GeSi3C3Sn (#156) (-1.5% (0001) biaxial strain) was studied in PET-OMAD-S (machine-learned potential), where its energy relative to the unstrained cell equals 5.128 meV/atom and its mean in-plane stress, positive in tension equals -3.875 GPa.
As measured, CdI2 (CdI2 type, P-3m1) has a shear modulus of 8.51 GPa (298 K, Hill average of single-crystal elastic constants, Brillouin scattering). 6H-CdI2 (#156) was studied in r2SCAN+rVV10, where its shear modulus (Hill average) equals 9.38 GPa, its Young's modulus (Hill average) equals 24.10 GPa and its energy relative to the R-3m structure equals 0.07 meV/atom.
Ba2LaSbO6 (#12) was studied in PBE, where its shear modulus (Hill average) equals 36.84 GPa, its Young's modulus (Hill average) equals 99.85 GPa, its energy relative to the R-3 structure equals 0.01 meV/atom, its Poisson's ratio (Hill average) equals 0.355, its longitudinal speed of sound in a polycrystal equals 5.083 km/s and its transverse speed of sound in a polycrystal equals 2.409 km/s.
Experiment gives YZn (Pm-3m) at ambient pressure a volume of 22.90 Å³/atom (diffraction). B2 YZn (#221) (at 2 GPa) was studied in r2SCAN, where its volume equals 22.0 Å³ per atom.